Calculated properties

RhCuH₂ (R-3m, rhombohedral); linear response in PBEsol; electron-phonon coupling λ 0.51
Cs₂CaSnO₄ (P2/c, monoclinic); r2SCAN; volume 17.5 Å³ per atom
K₄SnO₄ (P-1, triclinic); r2SCAN+rVV10; net moment 0.00 μB per atom
YbBiSb (Cmcm, orthorhombic); PBE; density 9.65 g/cm³; energy above competing phases 19 meV/atom; cohesive energy 2.89 eV/atom; states at Fermi level 0.57 per eV per atom
D019 Fe₃Ge; r2SCAN; volume 12.3 Å³ per atom [lab value: volume 12.21 Å³/atom (diffraction)]
Li₂IBr (P4mm, tetragonal); r2SCAN+D4; volume 27.1 Å³ per atom
BaCaRh₂H₆ (P4mm, tetragonal); r2SCAN; calculated band gap 0.00 eV
Cs₂Ca₂O₃ (P2₁/c, monoclinic); r2SCAN+rVV10; energy of formation -2.28 eV per atom
BaAl₂O₄ (Cm, monoclinic); PBEsol; density 3.86 g/cm³ [lab value: BaAl2O4 (P63): density 3.99 g/cm³]
BaPtH₄ (C2/c, monoclinic); the Wannier-Mott model (on r2SCAN's masses and permittivity); binding energy of the exciton by the Wannier-Mott model 0.329 eV; radius of the exciton by the Wannier-Mott model 4.8 Å
LiNbRhIn (F-43m, cubic); HSE06, on the structure from r2SCAN, of the electrons alone, at long wavelengths; refractive index in HSE06 4.760; birefringence in HSE06 0.000
Cs3LaCl6 (Fm-3m); r2SCAN, of the electrons alone, at long wavelengths; birefringence 0.000; refractive index 1.540
Ag₂CdTeI₂ (Imm2, orthorhombic); r2SCAN+rVV10; net moment 0.00 μB per atom
Cs₂K₂BeP₂ (R-3m, rhombohedral); r2SCAN+rVV10; density 2.76 g/cm³; cohesive energy 2.55 eV/atom
KLi6TaO6 (R-3m); r2SCAN; volume 9.9 Å³ per atom
wurtz-kesterite Cu₂ZnGeS₄; r2SCAN+rVV10 (remark: without LO-TO splitting); top optical phonon 384 cm⁻¹